Compound & Space group & Case & Method & Remark & Result & experiment \\
\hline
Sr$_{2}$IrO$_{2}$S$_{2}$ & I4/mmm & - & DFT (PBEsol) & - & formation energy per atom -1.6 eV per atom & - \\
Li$_{2}$Fe$_{3}$TeO$_{8}$ & P6$_{3}$mc & - & PBE+D2 & - & calculated electronic band gap 0.0 eV & - \\
Ge$_{8}$SiC & Imm2 & - & DFT (PBE) & - & calculated electronic band gap 0.0 eV & - \\
Ni$_{2}$InSb & P2$_{1}$ & under an applied pressure of 16 GPa & r2SCAN meta-GGA & - & electronic DOS in a window of about ±0.2 eV centered on the Fermi energy 0.377 states/eV per atom & - \\
gamma-brass Ag$_{5}$Zn$_{8}$ & - & uniaxial strain ∥ [111]: +3% & CHGNet 0.3.0 (machine-learned potential) & - & energy relative to the unstrained structure 1.528 meV per atom; longitudinal stress in uniaxial tension (+) or compression (−) 0.946 GPa & - \\
Zn$_{8}$S$_{3}$Se$_{3}$Te$_{2}$ & P3m1 & - & DFT-LDA & doubtful: the gap is so narrow that the bands may be inverted & directionally averaged hole effective mass (harmonic mean) 0.285 m0 & - \\
Nb3MoRu4 & Pmmm & at 10 GPa & LAK & - & electronic DOS in a window of about ±0.2 eV centered on the Fermi energy 1.039 states/eV per atom & - \\
La$_{2}$Bi & I4/mmm & - & BLYP & - & calculated electronic band gap 0.0 eV & - \\
boron nitride (BN) & P6$_{3}$/mmc & (0001) in-plane biaxial strain of +0.5% & rVV10 & without LO-TO splitting & ω$_{max}$(Γ) 1302 1/cm & unstrained BN (hexagonal, AA' stacking, P63/mmc): highest zone-centre phonon 1367 cm⁻¹ (infrared spectroscopy) \\
MnPdCoNi$_{5}$ & Pmm2 & - & DFT (PBEsol) & - & density 9.541 g cm⁻³; average distance from each atom to its closest neighbor 2.479 Å; lattice parameter a 3.542 Å; b 3.557 Å; c-axis lattice parameter 7.097 Å; Pd-site bond length averaged over the 12 nearest neighbours 2.532 Å & - \\
Al$_{4}$B$_{2}$N$_{3}$Sb$_{3}$ & P3m1 & keeping the Al$_{4}$B$_{2}$N$_{3}$As$_{3}$ lattice & DFT-LDA & - & calculated electronic band gap 0.0 eV & - \\
Ga$_{3}$N$_{2}$Sb & I$\bar{4}$m2 & - & HSEsol & - & calculated electronic band gap 0.0 eV & - \\